Crystal & Symmetry & Functional & Shear modulus [GPa] & Young's modulus [GPa] & experiment \\
\hline
NaTe₃Y₂ & Immm & r2SCAN & 28 & 70 & - \\
As₄Ga₄HgS & Cm & r2SCAN & 39 & 98 & - \\
B₃O₉ScSr₃ & R3̄ & r2SCAN & 48 & 123 & - \\
GeMn₈ & Fmmm & r2SCAN & 36 & 94 & - \\
monoclinic lutetium oxide & C2/m & r2SCAN & 77 & 202 & Lu2O3 (Ia-3): Young's modulus = 178 GPa (ceramic); Lu2O3 (Mn2O3 type, Ia-3): shear modulus = 69.31 GPa (polycrystal, 293 K, 96% dense, resonance) \\
Er2Si2O7 & P21/c & r²SCAN+rVV10 & 71 & 184 & Young's modulus = 144 GPa (polycrystal, nanoindentation) \\
O₃OsSr & Pnma & r2SCAN & 73 & 196 & - \\
ZrTi2Sb & Cmcm & r2SCAN & 42 & 112 & - \\